monoclinic Sn3Se3S (#11), ultrathin sheet, 2-layer stack
functional: HSE06 hybrid DFT
calculated Eg (direct): 0.721 eV

monoclinic SnPbS2 (#14)
functional: r²SCAN+rVV10
calculated Eg (direct): 1.398 eV

SnS (P4/nmm), (001) surface, 5.7 Å film
functional: HISS+SOC
calculated Eg (direct): 2.052 eV
lab value: bulk SnS (alpha-SnS, orthorhombic Pnma): smallest direct gap 1.39 eV (single crystal, 27 K, spectroscopic ellipsometry)

trigonal TlBaAs (#156)
functional: HISS+SOC
calculated Eg (direct): 1.172 eV
harmonic average of the effective mass of holes over crystal directions: 0.307 mₑ

Cd5ZnS2Se4 (P31m), (10-10) surface, 12.6 Å film
functional: HSE06 hybrid DFT
calculated Eg (direct): 2.393 eV

monoclinic SnCdO3 (#11), (010)-oriented surface, 8.1 Å thick layer
functional: HSEsol
calculated Eg (direct): 2.244 eV
lab value: bulk SnCdO3 (Pnma): band gap 3.0 eV (powder)

PbAl2ZrO6 (P-3m1)
functional: WC
calculated Eg (direct): 1.192 eV

orthorhombic HgSe (#59)
functional: HSE06 hybrid DFT
calculated Eg (direct): 0.326 eV
lab value: HgSe (F-43m): band gap 0.0 eV (zero-gap material)

monoclinic Al6PAs5 (#5), (100)-oriented surface, 17.9 Å thick layer
functional: TASK
calculated Eg (direct): 1.850 eV

RbAu2AsS4 (I222), (100) surface, 9.3 Å film
functional: HISS
calculated Eg (direct): 2.557 eV

Li4SSe (P4/mmm)
functional: HSE06 hybrid DFT
calculated Eg (direct): 4.009 eV

monoclinic BiScCa2O6 (#14), (010)-oriented surface, 5.8 Å thick layer
functional: HSE06 hybrid DFT
calculated Eg (direct): 3.082 eV

monoclinic CdPb3SeTe3 (#8), (010)-oriented surface, 6.6 Å thick layer
functional: r2SCAN meta-GGA
calculated Eg (direct): 0.780 eV

tetragonal PbB2Se4 (#97), (100)-oriented surface, 14.8 Å thick layer
functional: r2SCAN meta-GGA
calculated Eg (direct): 2.064 eV

monoclinic In2Ba2O5 (#12), (001)-oriented surface, 17.8 Å thick layer
functional: HISS
calculated Eg (direct): 3.300 eV
lab value: In2Ba2O5 (Ima2): optical gap 2.94 eV (at an unstated temperature, by diffuse reflectance spectroscopy, on a polycrystal)

tetragonal MgCs2Cl4 (#139), (100)-oriented surface, 12.6 Å thick layer
functional: MVS
calculated Eg (direct): 5.812 eV

monoclinic Ga5InSe5S (#8), ultrathin sheet, 2-layer stack
functional: HSE06+D3
calculated Eg (direct): 2.419 eV

trigonal InBSb2 (#156), (11-20)-oriented surface, 8.1 Å thick layer
functional: HSE06 hybrid DFT
calculated Eg (direct): 0.984 eV

Cu2GeS3 (Imm2), (100) surface, 5.6 Å film
functional: HSE06 hybrid DFT
calculated Eg (direct): 0.701 eV
lab value: bulk Cu2GeS3 (Cc): band gap 1.59 eV (exciton photoluminescence)

tetragonal Pb4SSe2Te (#123)
functional: HSE06 hybrid DFT
calculated Eg (direct): 0.493 eV

Sr2SnO2S2 (C2/m), (010) surface, 5.7 Å film
functional: r2SCAN meta-GGA
calculated Eg (direct): 1.912 eV

orthorhombic AgRbH2Br4 (#23)
functional: TPSS
calculated Eg (direct): 3.376 eV

Mg3ZnO4 (Imm2), (100) surface, 7.0 Å film
functional: vdW-DF-C09
calculated Eg (direct): 2.471 eV

MgCd5Te6 (Cm), (010) surface, 20.6 Å film
functional: BLYP
calculated Eg (direct): 1.310 eV